Computed values

Compound & Space group & Case & Functional & Remark & Result & experimental value \\
\hline
Pt$_6$CuSb & No. 225 & - & HSE06 & doubtful: the average over energy may be far from the value at the Fermi level itself, and can even change the other way & density of electronic states g(E) within roughly 0.2 eV on either side of the Fermi level 0.471 states/eV per atom & - \\
Cu2PdZn3 & P4/mmm & - & LDA & - & density of electronic states g(E) within roughly 0.2 eV on either side of the Fermi level 0.300 states/eV per atom & - \\
HfTaB$_4$ & No. 71 & - & optB86b-vdW & - & density of electronic states g(E) within roughly 0.2 eV on either side of the Fermi level 0.233 states/eV per atom & - \\
Ti$_2$ZnGa & No. 139 & - & HSE12 & - & density of electronic states g(E) within roughly 0.2 eV on either side of the Fermi level 0.526 states/eV per atom; mean magnitude of the group velocity on the Fermi surface 4.477 10⁵ m/s & - \\
CoCu$_8$ & No. 139 & - & r²SCAN & - & density of electronic states g(E) within roughly 0.2 eV on either side of the Fermi level 0.325 states/eV per atom; DOS spin polarization near E$_F$ -9.84 %; highest spin moment of any atom 1.848 μB & - \\
SrLaPd$_2$Sb$_2$ & No. 164 & - & HSE12s & - & density of electronic states g(E) within roughly 0.2 eV on either side of the Fermi level 0.253 states/eV per atom & - \\
BaMgCd & No. 187 & in the unit cell of BaMgAg & r²SCAN & - & density of electronic states g(E) within roughly 0.2 eV on either side of the Fermi level 0.986 states/eV per atom; mean magnitude of the group velocity on the Fermi surface 4.213 10⁵ m/s; direction-averaged Drude plasma frequency 4.353 eV; Drude plasma frequency for light polarized in the basal plane 4.520 eV; Drude plasma frequency for light polarized along c 3.999 eV; ρ$_{0λ}$ averaged over transport directions 15.49 10⁻¹⁶ Ω m² & - \\
Y$_2$Ni$_3$P$_4$ & No. 115 & - & PBEsol & - & density of electronic states g(E) within roughly 0.2 eV on either side of the Fermi level 0.312 states/eV per atom; modulus of rigidity (Hill average) 91.97 GPa; Hill Young's modulus E$_H$ 228.7 GPa; single-crystal elastic constant C11 264.8 GPa; single-crystal elastic constant C12 79.65 GPa; single-crystal elastic constant C13 99.58 GPa & - \\
SrZnAg & No. 187 & in the unit cell of SrAuAg & optB88-vdW & - & density of electronic states g(E) within roughly 0.2 eV on either side of the Fermi level 0.624 states/eV per atom & - \\
SrRuP & P4/nmm & -2.4% biaxial strain in the (001) plane, other dimensions held & HSE06 & - & density of electronic states g(E) within roughly 0.2 eV on either side of the Fermi level 0.439 states/eV per atom; total energy per atom referenced to zero strain 18.52 meV/atom; mean in-plane normal stress in the tension-positive convention -5.164 GPa & - \\
ScInBiO2 & I4mm & -1.2% biaxial strain in the (001) plane & rMS-RPBEl & - & density of electronic states g(E) within roughly 0.2 eV on either side of the Fermi level 0.212 states/eV per atom; total energy per atom referenced to zero strain 3.488 meV/atom; mean in-plane normal stress in the tension-positive convention -2.244 GPa & - \\
MoTa2W3 & Amm2 & - & PBEsol & - & density of electronic states g(E) within roughly 0.2 eV on either side of the Fermi level 0.438 states/eV per atom; modulus of rigidity (Hill average) 120.8 GPa; Hill Young's modulus E$_H$ 316.7 GPa; direction-averaged Drude plasma frequency 7.297 eV; ρ$_{0λ}$ averaged over transport directions 8.384 10⁻¹⁶ Ω m²; Voigt-Reuss-Hill Poisson ratio ν$_{VRH}$ 0.311 & - \\
Ga5N2AsSb2 & R3m & - & LDA & - & density of electronic states g(E) within roughly 0.2 eV on either side of the Fermi level 0.173 states/eV per atom & - \\
γ′-Ni3Al & Pm-3m & - & revTPSS & - & density of electronic states g(E) within roughly 0.2 eV on either side of the Fermi level 0.714 states/eV per atom; mean magnitude of the group velocity on the Fermi surface 2.710 10⁵ m/s; DOS spin polarization near E$_F$ -55.95 %; highest spin moment of any atom 0.290 μB & ordered moment = 0.075 μB (cubic Cu3Au type (L1_2), for Ni, magnetisation) \\
TiNiPd$_2$ & No. 123 & - & LDA & - & density of electronic states g(E) within roughly 0.2 eV on either side of the Fermi level 0.488 states/eV per atom; mean magnitude of the group velocity on the Fermi surface 2.150 10⁵ m/s & - \\
Pd$_2$PtIn$_3$ & No. 164 & - & HSE06 & - & density of electronic states g(E) within roughly 0.2 eV on either side of the Fermi level 0.249 states/eV per atom & - \\